Benchmark for KMnVO4 (P21/c)

Volume. Calculations give 16.31 Å³/atom with r²SCAN+U. In the lab it is 14.10 Å³/atom (293 K, diffraction).